{"formula": "fluorite-type SiO₂", "sg": "Fm3̄m, no. 225", "xc": "DFT-PBE", "calculated minimum direct band gap [eV]": 2.051, "experiment": "SiO2 (P42/mnm): optical gap 8.75 eV (single crystal, 290 K, optical absorption threshold)"}
{"formula": "MgCd₅S₆", "sg": "P3m1, no. 156", "xc": "HSE06@PBE", "calculated minimum direct band gap [eV]": 2.317}
{"formula": "GeSb₂Te₄", "sg": "R3m, no. 160", "xc": "DFT (r2SCAN)", "calculated minimum direct band gap [eV]": 0.173}
{"formula": "Ba₃Ti₂SnO₉", "sg": "P4/mmm, no. 123", "case": "at 4 GPa", "xc": "DFT-PBE", "calculated minimum direct band gap [eV]": 1.996}